DFT results

cubic Mo1 Si1 V1 (No. 216) by PBE (remark: doubtful: it includes the strain energy of another functional's geometry) -> enthalpy of formation 0.39 eV atom⁻¹
trigonal Ag2 Ga3 (No. 164) by PBEsol -> enthalpy of formation 0.04 eV atom⁻¹
cubic Na1 P1 Zn1 (No. 216) by PET-OMat-S (machine-learned potential) -> enthalpy of formation -0.27 eV atom⁻¹
cubic Al4 Ir1 Rh3 (No. 229) by PBEsol -> enthalpy of formation -1.05 eV atom⁻¹
cubic Ge1 Pt1 Zr1 (No. 216) by SevenNet-l3i5 (machine-learned potential) -> enthalpy of formation -1.01 eV atom⁻¹
rhombohedral Si2 Sr1 (No. 166) by r2SCAN -> enthalpy of formation -0.37 eV atom⁻¹ [measured: Si2 Sr1 (I41/amd): formation enthalpy = -120.9 kJ/mol (298 K, Knudsen effusion mass spectrometry and weight loss)]
cubic Fe1 Sb1 V1 (No. 216) by LDA -> enthalpy of formation -0.35 eV atom⁻¹
zinc blende CdSe by PBE+D3 -> enthalpy of formation -0.62 eV atom⁻¹ [measured: CdSe (α, P63mc): formation enthalpy = -142.3 kJ/mol (298.15 K, third law evaluation, transpiration vapour pressure)]
monoclinic ordered TaAs0.25P0.75 (No. 5) by PET-OMAD-S (machine-learned potential) -> enthalpy of formation -0.91 eV atom⁻¹
rhombohedral C1 Nb1 W1 (No. 160) by PBEsol -> enthalpy of formation -0.26 eV atom⁻¹
tetragonal Al1 Ru1 Ti1 (No. 107) by MACE-MPA-0 (machine-learned potential) -> enthalpy of formation -0.64 eV atom⁻¹
cubic Al1 C1 Ti3 (No. 221) by r2SCAN -> enthalpy of formation -0.70 eV atom⁻¹
cubic Au1 Sn2 (No. 225) by PBE -> enthalpy of formation -0.07 eV atom⁻¹ [measured: Au1 Sn2 (Pbca): formation enthalpy = -10.14 kcal/mol (298.15 K)]
hexagonal C2 Ta1 V1 (No. 187) by LDA -> enthalpy of formation -0.16 eV atom⁻¹
orthorhombic Ag1 Cu1 In2 (No. 25) by PBEsol -> enthalpy of formation 0.10 eV atom⁻¹
trigonal B1 Nb1 Ti1 (No. 156) by r2SCAN -> enthalpy of formation -0.29 eV atom⁻¹
rhombohedral Al2 N1 P1 (No. 160) by PET-MAD-S 1.6+D3(BJ) (machine-learned potential) -> enthalpy of formation -0.83 eV atom⁻¹
cubic Ag2 Na1 (No. 227) by PBEsol -> enthalpy of formation -0.05 eV atom⁻¹
trigonal Ag1 Cu1 Sn2 (No. 164) by MACE-MPA-0 (machine-learned potential) -> enthalpy of formation 0.00 eV atom⁻¹
trigonal Cu1 Ga1 Ni1 (No. 156) by RPBE (remark: doubtful: it includes the strain energy of another functional's geometry) -> enthalpy of formation 0.01 eV atom⁻¹
TaW (Pm-3m) by PET-OMat-S (machine-learned potential) -> enthalpy of formation -0.09 eV atom⁻¹
LuNbO4 (I41/amd) by r2SCAN (remark: doubtful: it includes the strain energy of another functional's geometry) -> enthalpy of formation -3.22 eV atom⁻¹
tetragonal Al1 N1 Ti1 (No. 119) by PBEsol -> enthalpy of formation -0.87 eV atom⁻¹
cubic ordered Sr0.75Ca0.25O (No. 221) by PBEsol -> enthalpy of formation -2.86 eV atom⁻¹
rhombohedral Ni3 S2 Ti2 (No. 166) by PBEsol -> enthalpy of formation -0.53 eV atom⁻¹
trigonal As1 C1 Hf1 Ti1 (No. 156) by PBE (remark: doubtful: it includes the strain energy of another functional's geometry) -> enthalpy of formation -0.77 eV atom⁻¹
half-Heusler TaCoSn (No. 216) by PET-OMat-S (machine-learned potential) -> enthalpy of formation -0.27 eV atom⁻¹
MgCaO2 (R-3m) by PBEsol -> enthalpy of formation -2.85 eV atom⁻¹
tetragonal Al2 Ru3 Ti1 (No. 123) by PBEsol -> enthalpy of formation -0.70 eV atom⁻¹
rock salt BP by PET-OMat-S (machine-learned potential) -> enthalpy of formation 0.61 eV atom⁻¹ [measured: BP (cubic, F-43m): formation enthalpy = -29 kcal/mol (295 K, from violet phosphorus)]
tetragonal Al1 Nb1 Ru2 (No. 123) by PBEsol -> enthalpy of formation -0.58 eV atom⁻¹
cubic ordered CsI0.25Cl0.75 (No. 229) by PBE -> enthalpy of formation -2.15 eV atom⁻¹